Simulation summary

ordered In0.5Ga0.5N (P3m1) | DFT (PBEsol) | unit cell dimension a: 3.354 Å | cell length c: 11.00 Å | density: 6.587 g/cm^3 | average nearest-neighbor distance: 2.009 Å
La2S3 (Pnma) | DFT (LDA) | unit cell dimension a: 7.426 Å | lattice parameter b: 4.092 Å | cell length c: 15.51 Å | density: 5.271 g/cm^3 | average nearest-neighbor distance: 2.844 Å | smallest first-neighbour distance of lanthanum: 2.830 Å; vs lab value: a = 7.66, b = 4.22, c = 15.95 Å (diffraction, on the paper's own axes), density = 4.93 g/cm³ (type A)